DFT results

Calculations on AlB<sub>5</sub>N<sub>6</sub> [Cm, no. 8] with GFN1-xTB (tight binding) yield an atomic volume of 7 Å^3/atom.

Calculations on YSc2N3 [C2/m] (+1.5% biaxial strain in the (001) plane) with DFT (LDA) yield an atomic volume of 12 Å^3/atom.

With PW91, we obtain for Al4P3As [Amm2] (-1.2% biaxial strain in the (001) plane) an atomic volume of 21 Å^3/atom.

Calculations on tetragonal perovskite SRO [I4/mcm, no. 140] (-1.2% [100] uniaxial strain) with DFT (r2SCAN) yield an atomic volume of 12 Å^3/atom. When unstrained SrRuO3 (Pnma) is measured, the volume is 12.08 Å³/atom (diffraction).

With DFT (r2SCAN), we obtain for Ag<sub>2</sub>GeO<sub>3</sub> (silver metagermanate) [Pmmn, no. 59] an atomic volume of 14 Å^3/atom.

Calculations on RuNbO<sub>4</sub> [Cmmm, no. 65] (-0.5% isotropic strain within the (010) plane) with DFT-PBEsol yield an atomic volume of 11 Å^3/atom.

With DFT (LDA), we obtain for Cu<sub>4</sub>Hf<sub>3</sub>Ge<sub>2</sub> [P-62m, no. 189] (+1.2% [11-20] uniaxial strain) an atomic volume of 15 Å^3/atom.

Calculations on SnPt<sub>2</sub>Cr<sub>2</sub>Sb [R3m, no. 160] with DFT-PBEsol (remark: not the ground state) yield an atomic volume of 19 Å^3/atom.

Calculations on B2 LiMg [Pm-3m] (at 3 GPa) with DFT (r2SCAN) yield an atomic volume of 18 Å^3/atom.

With MACE-MPA-0 (machine-learned potential), we obtain for ordered CuCdAs<sub>0.25</sub>P<sub>0.75</sub> [P-43m, no. 215] an atomic volume of 19 Å^3/atom.

With DFT-PBEsol, we obtain for MnS<sub>2</sub> (manganese disulfide) [Pa-3, no. 205] (-0.75% [111] uniaxial strain) an atomic volume of 13 Å^3/atom.

With rigid-ion Morse (force field), we obtain for TiSnSrBaO<sub>6</sub> [Pmmm, no. 47] (+0.5% [001] uniaxial strain) an atomic volume of 13 Å^3/atom.

Calculations on LiCaTiH6 [F-43m] with DFT-PBE yield an atomic volume of 12 Å^3/atom.

Calculations on NdRh3C [Pm-3m, cubic] (under biaxial strain of +0.75% in the (001) plane) with PET-OMat-S (machine-learned potential) yield an atomic volume of 15 Å^3/atom.

With PET-OMAD-S (machine-learned potential), we obtain for ordered Ge<sub>0.125</sub>Si<sub>0.875</sub> [R3, no. 146] an atomic volume of 18 Å^3/atom.

With DFT-PBE, we obtain for PbSiGe2 [Pmm2] an atomic volume of 27 Å^3/atom.